Simulation summary

Within DD-r²SCANH, Cd₄Se₃Te (No. 115) is found to have a calculated largest eigenvalue gap in the neighborhood of the Fermi level of 1.636 eV and a calculated highest occupied to lowest unoccupied eigenvalue gap of 1.636 eV.
Titanium at the germanium position in tetragonal copper cadmium germanium selenide (on 1 of 4 sublattice sites) was studied in r²SCAN0, where its calculated largest eigenvalue gap in the neighborhood of the Fermi level equals 2.103 eV and its calculated highest occupied to lowest unoccupied eigenvalue gap equals 2.103 eV. In the lab, undoped Cu2CdGeSe4 (tetragonal stannite, I-42m) shows a band gap of 1.2 eV (single crystal, 300 K, optical absorption).
A neutral gold-on-cesium antisite defect in CsAgAu₂Se₂ (No. 12) (36 atoms per supercell) was studied in LC-ωPBE, where its calculated largest eigenvalue gap in the neighborhood of the Fermi level equals 6.649 eV and its calculated highest occupied to lowest unoccupied eigenvalue gap equals 6.649 eV.
Within GGA-PBEsol, silver at the magnesium position in trirutile magnesium tantalate (on 1 of 4 sublattice sites) is found to have a calculated largest eigenvalue gap in the neighborhood of the Fermi level of 2.006 eV and a calculated highest occupied to lowest unoccupied eigenvalue gap of 0.000 eV. In the lab, undoped MgTa2O6 (P42/mnm) shows a band gap of 4.28 eV (absorption edge in optical transmission).
LiSc₂BiO₆ (No. 146) was studied in HSE, where its calculated largest eigenvalue gap in the neighborhood of the Fermi level equals 3.732 eV and its calculated highest occupied to lowest unoccupied eigenvalue gap equals 3.732 eV.
Within HSE, a neutral vacant oxygen site (5-fold site) in Sr₂ScSbO₆ (No. 12) (30 atoms per supercell) is found to have a calculated largest eigenvalue gap in the neighborhood of the Fermi level of 3.943 eV and a calculated highest occupied to lowest unoccupied eigenvalue gap of 3.943 eV.
Within HSE, rubidium at the cesium position (site 2 of 3) in Cs₃KS₂ (No. 115) (on 1 of 12 sublattice sites) is found to have a calculated largest eigenvalue gap in the neighborhood of the Fermi level of 2.809 eV and a calculated highest occupied to lowest unoccupied eigenvalue gap of 2.809 eV.
Cadmium at the sodium position in NaAcPb₂S₄ (No. 139) (on 1 of 4 sublattice sites) was studied in HSE, where its calculated largest eigenvalue gap in the neighborhood of the Fermi level equals 1.342 eV and its calculated highest occupied to lowest unoccupied eigenvalue gap equals 0.000 eV.
A neutral vacant phosphorus site in BaSrPBr (No. 160) (28 atoms per supercell) was studied in HSE12s, where its calculated largest eigenvalue gap in the neighborhood of the Fermi level equals 0.952 eV, its total magnetic moment per cell equals 1 μB and its maximum site-projected spin moment equals 0.017 μB.
Within HSE, BeHg₆Te₇ (No. 146) is found to have a calculated largest eigenvalue gap in the neighborhood of the Fermi level of 0.418 eV and a calculated highest occupied to lowest unoccupied eigenvalue gap of 0.418 eV.
CaGe2O5 (Pbam) was studied in revPBE0, where its calculated largest eigenvalue gap in the neighborhood of the Fermi level equals 5.703 eV and its calculated highest occupied to lowest unoccupied eigenvalue gap equals 5.703 eV.
Within GW (G0W0@r²SCAN), chlorine at the selenium position (3-fold site) in Cs₂BaCd₂Se₄ (No. 12) (on 1 of 12 sublattice sites) (remark: doubtful) is found to have a calculated largest eigenvalue gap in the neighborhood of the Fermi level of 1.020 eV.
Ag substituting for Cu in 2H-YCuO2 (P63/mmc) (1 in 8) was studied in HSE, where its calculated largest eigenvalue gap in the neighborhood of the Fermi level equals 3.883 eV and its calculated highest occupied to lowest unoccupied eigenvalue gap equals 3.883 eV. When undoped YCuO2 (phase not stated) is measured, the optical gap is 3.5 eV.
Within HSE, In₃GaN₄ (No. 121) is found to have a calculated largest eigenvalue gap in the neighborhood of the Fermi level of 0.952 eV and a calculated highest occupied to lowest unoccupied eigenvalue gap of 0.952 eV.
A neutral vacant selenium site (next to 1 Cd and 3 Zn) in CdZn₄Se₂Te₃ (No. 8) (30 atoms per supercell) was studied in HSE, where its calculated largest eigenvalue gap in the neighborhood of the Fermi level equals 2.192 eV and its calculated highest occupied to lowest unoccupied eigenvalue gap equals 2.192 eV.
Within HSE, a neutral vacant selenium site in Ba₃SSe₂ (No. 164) (24 atoms per supercell) (remark: doubtful: the moment doesn't fit the electron count, so bands are partly filled on this k-mesh) is found to have a calculated largest eigenvalue gap in the neighborhood of the Fermi level of 1.713 eV, a calculated highest occupied to lowest unoccupied eigenvalue gap of 0.000 eV, a total magnetic moment per cell of 1.5 μB and a maximum site-projected spin moment of 0.017 μB.
Hafnium at the strontium position in strontium dialuminate (SrAl₄O₇) (No. 15) (on 1 of 4 sublattice sites) was studied in HSE, where its calculated largest eigenvalue gap in the neighborhood of the Fermi level equals 4.135 eV and its calculated highest occupied to lowest unoccupied eigenvalue gap equals 0.000 eV. In the lab, SrAl4O7 (C2/c) shows an optical gap of 5.11 eV (powder, doped with 15% Dy3+, combustion synthesis, UV absorption).
Within HSE, gold at the cadmium position in Na₂CdGe₂S₆ (No. 9) (on 1 of 4 sublattice sites) is found to have a calculated largest eigenvalue gap in the neighborhood of the Fermi level of 1.915 eV, a calculated highest occupied to lowest unoccupied eigenvalue gap of 0.996 eV, a total magnetic moment per cell of 1 μB and a maximum site-projected spin moment of 0.293 μB.
Within LDA, thallium at the mercury position in AgHg₂BS₄ (No. 31) (on 1 of 8 sublattice sites) (remark: doubtful: the moment doesn't fit the electron count, so bands are partly filled on this k-mesh) is found to have a calculated largest eigenvalue gap in the neighborhood of the Fermi level of 0.307 eV and a calculated highest occupied to lowest unoccupied eigenvalue gap of 0.000 eV.
Tungsten at the tin position in strontium orthostannate (Sr₂SnO₄) (No. 64) (on 1 of 4 sublattice sites) was studied in HISS, where its calculated largest eigenvalue gap in the neighborhood of the Fermi level equals 3.332 eV, its calculated highest occupied to lowest unoccupied eigenvalue gap equals 2.374 eV, its total magnetic moment per cell equals 2 μB and its maximum site-projected spin moment equals 1.083 μB. Experiment gives undoped Sr2SnO4 (Cmce) an optical gap of 4.6 eV (roughly, at an unstated temperature, by optical absorption).
A neutral vacant nitrogen site in SrCaNI (No. 187) (32 atoms per supercell) was studied in DD-r²SCANH (remark: doubtful), where its calculated largest eigenvalue gap in the neighborhood of the Fermi level equals 1.290 eV, its total magnetic moment per cell equals 0.500 μB and its maximum site-projected spin moment equals 0.029 μB.
Within AM05, strontium at the barium position (8-fold site) in Ba₂Sc₂O₅ (No. 123) (on 1 of 8 sublattice sites) is found to have a calculated largest eigenvalue gap in the neighborhood of the Fermi level of 1.757 eV and a calculated highest occupied to lowest unoccupied eigenvalue gap of 1.757 eV.
A neutral vacant potassium site in KInTe₂ (No. 140) (32 atoms per supercell) was studied in mBEEF, where its calculated largest eigenvalue gap in the neighborhood of the Fermi level equals 1.442 eV and its calculated highest occupied to lowest unoccupied eigenvalue gap equals 0.000 eV.
Within HSE, a neutral H interstitial in Ca6ZrSe8 (Fm-3m) (30-atom cell) is found to have a calculated largest eigenvalue gap in the neighborhood of the Fermi level of 2.534 eV and a calculated highest occupied to lowest unoccupied eigenvalue gap of 0.000 eV.